Simulation summary

compound & space group & case & functional & remark & result & measured \\
\hline
HfS₃SeTi & #8 & - & rVV10 & doubtful: it relaxed to a cell whose proportions differ from the given one's by over 8% & bulk elastic modulus 39 GPa & - \\
MgO₄Ti₂ & #63 & - & MACE-MPA-0 (machine-learned potential) & - & formation energy from the elements -2.95 eV/atom & - \\
B₂GaInN₄ & #160 & - & PBEsol & - & reciprocal of the direction-averaged inverse hole effective mass 0.519 m_0; isotropic shear modulus μ (Hill approximation) 54.01 GPa; VRH-averaged elastic modulus E 149.5 GPa; single-crystal elastic constant C11 246.3 GPa; single-crystal elastic constant C12 214.6 GPa & - \\
BBaS₄Y & #12 & - & SevenNet-0 (machine-learned potential) & - & formation energy from the elements -1.56 eV/atom & - \\
Mg3BN3 & P4/mmm & -2.4% uniaxial strain along [001] & PBEsol & - & V/N 10.5 Å^3/atom & unstrained Mg3BN3 (P63/mmc): volume = 12.46 Å³/atom (diffraction) \\
AuPd₄ & #71 & - & vdW-DF3-opt1 & - & DOS near E_F (about ±0.2 eV) 1.853 states/eV per atom & - \\
As₂Ga₅P₂Sb & #160 & - & LDA & - & V/N 22.3 Å^3/atom & - \\
CdCu₂PbS₂Se₂ & #5 & - & PBEsol & - & V/N 23.1 Å^3/atom & - \\